First-principles data

ordered CdS0.25Se0.75 in No. 123 by rVV10 -> density of states at the Fermi level 0.182 states/eV per atom
IrCo2Ag in P4/mmm, on the lattice of TaCo2Ag by PBE -> DOS within ~0.2 eV of E_F 1.275 states/eV per atom, mean Fermi velocity ⟨v_F⟩ 2.711 10⁵ m/s, near-E_F spin polarization -64.00 %, highest spin magnetic moment among all atomic sites 1.894 Bohr magnetons, Drude plasma energy ħω_p averaged over directions 5.846 eV, bare in-plane plasma frequency ω_p,ab 5.622 eV
sodium magnesium trifluoride (NaMgF3) in No. 62, +4.5% axial strain in the [100] direction by PBEsol -> d_max from Na to its first coordination shell 2.695 Å, strain averaged over the two transverse directions -1.142 %
ordered Ga0.2Sc0.4In0.4N in No. 160 by PET-OMAD-S+D3(BJ) (machine-learned potential) -> ΔE_f -0.89 eV per atom
1T-stannic selenide in No. 164 by PBE+D3(BJ) -> theoretical E_g 0.34 eV [lab value: band gap = 1.0 eV (CdI2 type (C6), indirect)]
Zn3GeO4 in No. 8 by rev-vdW-DF2 (remark: doubtful: it relaxed to a cell whose proportions differ from the given one's by over 8%) -> ΔE_f -1.39 eV per atom
SnSSe, 2D sheet by TPSS -> theoretical E_g 1.10 eV
RuAl2 in No. 139 by PBE -> cell length a 3.154 Å, cell parameter along the c axis 8.479 Å, calculated density 6.106 g/cc, mean nearest-neighbour distance 2.608 Å [lab value: RuAl2 (Fddd): density = 6.206 g/cm³ (X-ray)]
Bi2Mn2O7 in No. 12 by r²SCAN -> magnetization M 0.76 μB per atom
PbTi2SnO6 in P4/mmm by r²SCAN -> theoretical E_g 1.49 eV
Al4Te in P42/nmc by PBEsol -> cell volume per atom 20.7 Å³ per atom
Cs3ZnCl5 in No. 140, +0.5% axial strain in the [100] direction by PBE (remark: doubtful) -> harmonic mean of the directional hole effective masses 2.286 m₀
ordered Zr0.25Ti0.75N in No. 166, +1.6% biaxial (0001) strain at constant perpendicular cell length by MACE-MPA-0 (machine-learned potential) -> strain-induced change in total energy 9.255 meV per atom, direction-averaged in-plane stress σ_ip (positive for tension) 8.729 GPa
rock salt lithium chloride, +3% biaxial (111) strain at constant perpendicular cell length by PBEsol -> mean nearest-neighbour distance 2.581 Å, minimum first-shell coordination distance d_min of Cl 2.581 Å, d_max from Cl to its first coordination shell 2.581 Å
4H-carborundum in No. 186, external pressure of 6 GPa by PBE -> lowest optical phonon frequency at Γ (imaginary shown as negative) 190.8 cm⁻¹, one-third of the trace of the high-frequency dielectric tensor 7.058 [lab value: SiC (4H, P63mc) at ambient pressure: electronic permittivity = 6.56 (in the basal plane)]
TaNbW2 in P2/m by SCAN -> DOS within ~0.4 eV of E_F 0.698 states/eV per atom
Ta3V3B8 in No. 8 by MACE-MPA-0 (machine-learned potential) -> bulk modulus K 339 GPa
PtPdSi2 in No. 31 by PBE -> DOS within ~0.2 eV of E_F 0.273 states/eV per atom
Ga7BN8 in No. 6 by GFN1-xTB (tight binding) -> cell volume per atom 11.8 Å³ per atom
WS2, sheet, +1% biaxial strain in its plane by PBEsol -> mean nearest-neighbour distance 2.406 Å, vertical height h between the lowest and highest atoms 3.114 Å, minimum first-shell coordination distance d_min of W 2.406 Å, d_max from W to its first coordination shell 2.406 Å
Mn2IrCoGe2 in No. 187, (0001) biaxial strain, ε = +2% by PBEsol -> magnetization M 1.04 μB per atom
Zr3CN2 in No. 12, C2/m ordering, 56% unlike pairs by optB88-vdW -> cell volume per atom 12.6 Å³ per atom
ordered GaTe0.5Se0.5 in No. 160, external pressure of 8 GPa by revPBE+D3(BJ) (remark: doubtful: the gap is so narrow that the bands may be crossed or inverted) -> theoretical minimum direct band gap 0.709 eV [lab value: GaTe0.5Se0.5 (alloy, monoclinic, C2/m): band gap = 1.8 eV (nanostructure, photoluminescence)]
ordered W0.75Mo0.25Se2 in No. 187, (0001) biaxial strain, ε = +1% by PBEsol -> theoretical E_g 0.75 eV